| Crystal | Space group | Case | Theory | Result | lab value |
|---|---|---|---|---|---|
| BaTiSO2 | P4/mmm | - | MACE-MPA-0 (machine-learned potential) | volume per atom 16.4 Å^3/atom | - |
| Al1 Si1 Sr1 | P-6m2, no. 187 | Ga<sub>Si</sub> defect, on 1 of 8 sublattice sites | PW91 | average DOS within approximately ±0.4 eV of the Fermi level 0.391 states/eV per atom | - |
| MgZn3O4 | P3m1 | neutral Mg vacancy, 32-atom cell, from the pure elements | PBE | E<sub>form</sub> 7.94 eV | - |
| ordered SnS<sub>1.5</sub>Se<sub>0.5</sub> | Pm, no. 6 | - | HSE06@PBE | calculated energy band gap 1.64 eV | - |
| Mo2 Nb1 Ta2 W1(010) slab | Cmm2, no. 35 | thickness t = 6.9 Å | PET-OMat-S (machine-learned potential) | specific surface energy 2.56 J m⁻² | - |
| palladium diarsenide | - | thin (001)-oriented layer, thickness ≈ 9 Å | PBEsol | vacuum work function 4.91 eV | - |
| C1 Hf2 Si1(100) slab | Imm2, no. 44 | thickness t = 6.2 Å | r²SCAN | calculated energy band gap 0.00 eV | - |
| Nb1 O5 V1 | Cc, no. 9 | - | PBEsol | Hill-averaged shear modulus G<sub>H</sub> 60.48 GPa; E<sub>VRH</sub> 153.8 GPa | - |
| zinc-blende aluminum phosphide(110) slab | F-43m, no. 216 | thickness t = 7.7 Å | HSE06 | calculated energy band gap 2.09 eV | bulk AlP (F-43m): band gap 2.45 eV (300 K, indirect absorption edge) |
| defect chalcopyrite cadmium thiogallate | - | Si<sub>Ga</sub> defect (site 2 of 2), 25% Si-doped | revPBE | calculated largest spacing between adjacent energy levels near the Fermi level 1.946 eV; calculated energy gap between occupied and unoccupied states 0.000 eV | undoped CdGa2S4 (I-4): band gap 3.44 eV (single crystal, photoelectric measurements) |
| MgSc7 | P-6m2 | - | LDA | average DOS within approximately ±0.4 eV of the Fermi level 1.654 states/eV per atom | - |
| SnSi3O8 | P2/m | - | PW91 | calculated largest spacing between adjacent energy levels near the Fermi level 2.751 eV; calculated energy gap between occupied and unoccupied states 2.751 eV | - |
| Al1 Zr3(0001) slab | P6<sub>3</sub>/mmc, no. 194 | thickness t = 10.0 Å | PET-OMAD-S (machine-learned potential) | specific surface energy 1.64 J m⁻² | - |
| rhodium silicide | - | thin (010)-oriented layer, ~9 Å thick, outermost Rh replaced by Ir | PBE | average nearest-neighbor distance ⟨d<sub>NN</sub>⟩ 2.384 Å; z<sub>max</sub> − z<sub>min</sub> of the atomic positions 7.628 Å; minimum distance d<sub>min</sub> from a substitution site to any atom in the rest of the slab 2.341 Å | - |
| Si2GeN4 | P1 | Sb substituting for Ge (site 2 of 4), 1 in 4 | PBE | substitution energy 3.96 eV | - |
| Hf2 Se4 Te2 Zr1 | C2/m, no. 12 | 2D sheet, thickness of 2 layers | optB88-vdW | vacuum work function 5.17 eV | - |